Calculated properties

Within r²SCAN+rVV10, the thulium silver telluride TmAgTe2 (space group P3m1, #156) is found to have a compression modulus of 51 GPa.
CrAl4MgNa6O12 (space group Pc, #7) was studied in r²SCAN+U, where its compression modulus equals 80 GPa.
Within r²SCAN, Hf6C3N4 (space group R3) is found to have a compression modulus of 213 GPa.
ordered InGeSiAs0.25P0.75 (space group Cm, #8) was studied in r²SCAN+rVV10, where its compression modulus equals 74 GPa.
MgZr3O (space group Cmcm) was studied in r²SCAN, where its compression modulus equals 109 GPa.
the zirconium beryllium boride Zr4BeB7 (space group P-6m2, #187) was studied in r²SCAN, where its compression modulus equals 226 GPa.
Experimentally, LaCrO3 (Pnma) has a bulk modulus of 188 GPa (high-pressure neutron powder diffraction at room temperature). Within r²SCAN, orthorhombic perovskite lanthanum chromium oxide is found to have a compression modulus of 186 GPa.
NaGa3N6 (space group Pmn21, #31) was studied in r²SCAN, where its compression modulus equals 85 GPa.
Within r²SCAN+rVV10, the radium barium cerium arsenide RaBaCe2As4 (space group Imma, #74) is found to have a compression modulus of 57 GPa.
Within r²SCAN, AgGeSbSe3 (space group P21/c, #14) is found to have a compression modulus of 12 GPa.
Within r²SCAN+rVV10, Zn2PdO3 (space group Immm) is found to have a compression modulus of 136 GPa.
intermetallic Tb2ScNi6Al9 (space group P6/mmm, #191) was studied in r²SCAN, where its compression modulus equals 126 GPa.
When CdSe (P63mc) is measured, the bulk modulus is 55 GPa. Within r²SCAN+rVV10, wurtzite CdSe (space group P63mc) is found to have a compression modulus of 54 GPa.
Within r²SCAN, Mg7Si8O24 (space group C2/m, #12) is found to have a compression modulus of 93 GPa.
Within r²SCAN+rVV10, ordered GeSe0.5S0.5 (space group R3m, #160) is found to have a compression modulus of 35 GPa.
Within r²SCAN, SrHo2PtO5 (space group P4/mbm) is found to have a compression modulus of 154 GPa.
dipotassium pentaselenide (space group C2/m, #12) was studied in r²SCAN+rVV10, where its compression modulus equals 24 GPa.
Within r²SCAN+rVV10, the hafnium telluride HfTe4 (space group P4/mcc, #124) is found to have a compression modulus of 33 GPa.
Within r²SCAN+U, the barium nickel fluoride BaNi2F6 (space group P4/m, #83) is found to have a compression modulus of 90 GPa.
Within r²SCAN, intermetallic ScNb7Ni2 (space group P4/mmm, #123) is found to have a compression modulus of 158 GPa.
antiperovskite rubidium auride oxide (space group Pm-3m, #221) was studied in r²SCAN, where its compression modulus equals 18 GPa.
La4Sb3 (space group I4/mmm) was studied in GGA-PBEsol, where its compression modulus equals 55 GPa.
the calcium silver iodide CaAgI3 (space group C2/m, #12) was studied in r²SCAN, where its compression modulus equals 8 GPa.
Within r²SCAN, CaFe2As2 (space group I4/mmm) is found to have a compression modulus of 62 GPa.